Compound  Space group  Case  Method  Remark  Result  measured
SrEu4Ag5  P4/mmm  on the lattice of SrCa4Ag5  PBEsol  -  bulk elastic modulus 51 GPa  -
tetragonal ZnRu3Hf4  P4/mmm  -  r2SCAN  -  average DOS within approximately ±0.2 eV of the Fermi level 0.224 states/eV per atom  -
trigonal Hf3ScC2S2  P3m1  -  mBEEF  -  average DOS within approximately ±0.2 eV of the Fermi level 0.311 states/eV per atom  -
orthorhombic CrTiSb  Pnma  -  r2SCAN  doubtful  bulk elastic modulus 93 GPa  -
hexagonal ZnCdMgSe3  P63mc  at 6 GPa  r2SCAN  -  threshold energy for strong absorption (10 per micrometer) 3.513 eV; reflectance at 589 nm 20.23 %; n(589 nm) 2.631; imaginary part of the refractive index at 589 nm 0.095; n(193 nm) 2.450; imaginary part of the refractive index at 193 nm 1.601  -
rhombohedral Cd6Ni  R-3m  -  PBEsol+DMFT  -  maximum long-time d-shell magnetic moment in the paramagnetic phase 0.051 μ_B; highest instantaneous on-site magnetic moment of the d electrons 0.875 μ_B; m*/m_band 1.146  -
trigonal AlHfCN  P3m1  -  HSE06  doubtful: it includes the strain energy of another functional's geometry  formation energy -0.52 eV per atom  -
monoclinic PtNi3Co2Si6  Pm  -  PBEsol  -  formation energy -0.56 eV per atom  -
rhombohedral FeCsF6  R-3m  -  PBEsol  -  net magnetic moment μ 0.38 μ_B/atom  -
pyrochlore V2Lu2O7  -  -  r2SCAN  -  lattice parameter a 9.919 Å; crystallographic density Dx 7.674 g/cm3; mean nearest-neighbour (NN) spacing 1.991 Å; smallest first-neighbour distance of oxygen 1.932 Å; largest O–ligand distance in the first coordination shell 2.148 Å  a = 9.937 Å (powder XRD)
GeScGaTe4  -  sheet  PBEsol  -  average DOS within approximately ±0.2 eV of the Fermi level 0.402 states/eV per atom  -
Pb2CdZnSe4  Pm  at 1 GPa  HSE06  -  theoretical band gap Eg 1.73 eV  -